Crystal & Symmetry & System & Functional & Remark & Result & experiment \\
\hline
La4H8Br3Cl & Pm & - & rev-vdW-DF2 & - & formation energy -1.26 eV atom⁻¹ & - \\
RePtFe2 & C2/m & - & r2SCAN & not the ground state; doubtful: it includes the strain energy of another functional's geometry & mixing energy relative to ReFe and PtFe in the Pmma structure 159.5 meV per atom & - \\
Nb3Rh & Pm-3n & - & r2SCAN & - & near-Fermi-level density of states (DOS, window half-width ≈ 0.4 eV) 0.821 states/eV per atom; G$_{VRH}$ 94.44 GPa; Hill Young's modulus E$_{H}$ 247.1 GPa; elastic stiffness c11 405.3 GPa; elastic stiffness c12 119.5 GPa; elastic stiffness c44 71.15 GPa & - \\
V3W & Fm-3m & neutral V vacancy (next to 8 V), 32-atom cell, W-rich & HSE06 & doubtful: it includes the strain energy of another functional's geometry & defect formation energy 3.16 eV & - \\
In$_{7}$Te$_{10}$ & #155 & substitutional Mo on the Te site (Mo$_{\mathrm{Te}}$) (site 3 of 5), 1 of 20 replaced & r2SCAN+rVV10 & - & total spin magnetic moment of the cell 4 Bohr magnetons; largest atomic spin magnetic moment 3.479 Bohr magnetons & - \\
Ca$_{2}$PdCuAl$_{4}$ & #38 & neutral Al vacancy (V$_{\mathrm{Al}}$) (12-fold site), 32 atoms per supercell & r2SCAN & - & near-Fermi-level density of states (DOS, window half-width ≈ 0.4 eV) 0.409 states/eV per atom & - \\
InAl3AsSb3 & Pm & - & SevenNet-0 (machine-learned potential) & - & V/N 29.8 A^3/atom & - \\
Cs4KAu5 & P4/mmm & (110) surface, 11.7 Å film & HSE06 & - & calculated minimum direct band gap 1.222 eV & - \\
MnNiN$_{2}$ & #122 & substitutional Al on the Ni site (Al$_{\mathrm{Ni}}$), 1 of 8 replaced & r2SCAN & - & ΔE$_{sub}$ -2.44 eV & - \\
VNiGa(110) slab & #107 & 11.3 Å thick film & PBEsol & - & near-Fermi-level density of states (DOS, window half-width ≈ 0.2 eV) 0.903 states/eV per atom & - \\
Co$_{2}$Pt$_{2}$Ni$_{3}$ & #160 & - & r2SCAN+rVV10 & - & near-Fermi-level density of states (DOS, window half-width ≈ 0.4 eV) 1.006 states/eV per atom; spin polarisation in the vicinity of the Fermi level -69.93 %; largest atomic spin magnetic moment 2.084 Bohr magnetons & - \\
SnCl$_{2}$ (tin dichloride) & #12 & - & HSE12 & - & calculated minimum direct band gap 3.473 eV & SnCl2 (Pnma): band gap = 3.9 eV (300 K, diffuse reflectance) \\